Calculations on TaZrTe2S2 (P2/m) with vdW-DF-cx yield a volume of 24.2 Å³/atom.
With PET-OMAD-S (machine-learned potential), we obtain for InGa3Sb4 (P-43m) a volume of 30.0 Å³/atom.
Calculations on ordered In0.2Ga0.8Sb (R3m) with DFT-PBE yield a volume of 31.3 Å³/atom.
Calculations on ordered GaTe0.5Se0.5 (P-3m1) with PET-OMat-S+D3(BJ) (machine-learned potential) yield a volume of 27.3 Å³/atom.
Calculations on WTaSeTe3 (Pm) with DFT-PBEsol yield a volume of 24.0 Å³/atom.
Calculations on antiperovskite Mn3GaC (Pm-3m) with DFT-r2SCAN (remark: doubtful) yield a volume of 12.6 Å³/atom. When it is measured, the volume is 11.83 Å³/atom (diffraction).
With PET-MAD-S 1.6 (machine-learned potential), we obtain for columbium carbide (P-6m2) a volume of 11.7 Å³/atom. When NbC (Fm-3m) is measured, the volume is 11.16 Å³/atom (diffraction).
With DFT-PBEsol, we obtain for C54-titanium disilicide a volume of 13.8 Å³/atom. Experiment gives TiSi2 (Fddd) a volume of 14.14 Å³/atom (diffraction).
With rev-vdW-DF2, we obtain for PbGa2GeTe2 (C2/m) a volume of 31.4 Å³/atom.
With PET-OMat-S (machine-learned potential), we obtain for In4NPAs2 (R3m) a volume of 25.2 Å³/atom.
Calculations on LuRu3B2 (P6/mmm) with MACE-MPA-0 (machine-learned potential) yield a volume of 13.1 Å³/atom. Measurements on it find a volume of 12.88 Å³/atom (diffraction).
With DFT-PBE, we obtain for Sc2InAlN4 (P3m1) a volume of 13.9 Å³/atom.
With PET-MAD-S 1.6 (machine-learned potential), we obtain for ScAl3N4 (P3m1) a volume of 11.4 Å³/atom.
Calculations on InGa5N6 (Cm) with DFT-r2SCAN yield a volume of 12.0 Å³/atom.
Calculations on SnSi4C3Ge2 (P3m1) with DFT-PBEsol yield a volume of 15.3 Å³/atom.
Calculations on NbW4 (I4/mmm) with DFT-PBEsol yield a volume of 16.0 Å³/atom.
With PET-OMAD-S (machine-learned potential), we obtain for Ta2Nb2C3N (Cmm2) a volume of 11.1 Å³/atom.
Calculations on ordered BTa0.5Nb0.5O4 (I-4m2) with DFT-PBEsol yield a volume of 8.8 Å³/atom.
Calculations on Zn3SiO5 (P4/nmm) with rigid-ion Morse (force field) yield a volume of 10.4 Å³/atom.
Calculations on Ag2Mg3Zn (P63/mmc) with DFT-PBEsol yield a volume of 18.6 Å³/atom.
With GFN1-xTB (tight binding), we obtain for Si7Ge (P-43m) a volume of 22.3 Å³/atom.
Calculations on cubic PbTiO3 (Pm-3m) with RPBE yield a volume of 12.8 Å³/atom. Experimentally, PbTiO3 (P4mm) has a volume of 12.66 Å³/atom (90 K, diffraction).
Calculations on CoPd3Ge2Si2 (Pm) with SevenNet-0 (machine-learned potential) yield a volume of 15.0 Å³/atom.
Calculations on MgZn4Te5 (R3m) with PET-OMAD-S (machine-learned potential) yield a volume of 29.0 Å³/atom.